Q: What does r2SCAN+rVV10 give for NbCsBr$_{3}$ (P$\bar{6}$m2)?
A: The theoretical smallest direct gap is 1.61 eV.

Q: What does PBE0 give for KBrF$_{6}$ (Fm$\bar{3}$m)?
A: The E$_{form}$ is -1.4 eV atom⁻¹.

Task: estimate the r²SCAN result for AuCsSb (P6$_{3}$/mmc).
Answer: V/N 37 Å³ per atom

Q: What does r²SCAN give for CuAl (R3)?
A: The magnetization M is 0.0 μB/atom.

Q: What does r²SCAN give for Na2PtH6 (Fm-3m)?
A: The calculated density is 4.28 g/cc, the E$_{hull}$ (compound itself excluded from the hull) is -87 meV atom⁻¹ and the cohesive energy per atom is 2.86 eV atom⁻¹.

Task: estimate the r2SCAN+rVV10 result for ZnTlBr$_{4}$ (P$\bar{3}$).
Answer: magnetization M 0.0 μB/atom

Task: estimate the r2SCAN+U result for Mn2RuO6 (P42/mnm).
Answer: max. atomic moment 2.80 μB, magnetization 0.53 T and abs((N_↑ − N_↓)/(N_↑ + N_↓)) at E$_{F}$ 100 %

Q: What does r2SCAN+rVV10 give for TlHg3O2F3 (C2)?
A: The V/N is 16 Å³ per atom.

Task: estimate the r²SCAN result for IrOsTa (P6$_{3}$/mmc).
Answer: calculated density 20.34 g/cc, cohesive energy per atom 8.16 eV atom⁻¹ and DOS at the Fermi level 0.72 per eV per atom

Task: estimate the GGA-PBE result for Co$_{4}$ZrMg (F$\bar{4}$3m).
Answer: max. atomic moment 1.07 μB, magnetization 0.53 T, abs((N_↑ − N_↓)/(N_↑ + N_↓)) at E$_{F}$ 55 % and energetic preference for ferromagnetism over the lowest-lying alternative ordering 21 meV per magnetic atom

Q: What does r2SCAN+rVV10 give for LaOS (Cmce)?
A: The V/N is 19 Å³ per atom.
Measurements on it find a volume of 19.43 Å³/atom (diffraction).

Q: What does r2SCAN+rVV10 give for La3PI2 (P3m1)?
A: The V/N is 37 Å³ per atom.

Q: What does r²SCAN give for NiZr$_{2}$Sc$_{2}$C$_{5}$ (Cm)?
A: The E$_{form}$ is -0.6 eV atom⁻¹.

Task: estimate the GGA-PBE result for PbRh (P6/mmm).
Answer: V/N 22 Å³ per atom
When it is measured, the volume is 20.61 Å³/atom (diffraction).

Task: estimate the HSE result for Zn$_{3}$Cs$_{2}$Se$_{4}$ (Ibam).
Answer: theoretical smallest direct gap 3.22 eV, calculated density 4.87 g/cc and E$_{hull}$ (compound itself excluded from the hull) -30 meV atom⁻¹

Q: What does HSEsol give for LiCuS (P4/nmm)?
A: The theoretical smallest direct gap is 2.33 eV, the calculated density is 4.14 g/cc and the E$_{hull}$ (compound itself excluded from the hull) is 11 meV atom⁻¹.